Computed values

Task: estimate the r2SCAN result for chalcopyrite AgAlSe2 (+2% uniaxial strain along [001]).
Answer: V/N 24.7 A^3/atom
In the lab, unstrained AgAlSe2 (I-42d) shows a volume of 23.83 Å³/atom (diffraction).

Q: What does r2SCAN give for TaRu5Si4 [P4/mmm] (at 8 GPa)?
A: The V/N is 12.6 A^3/atom.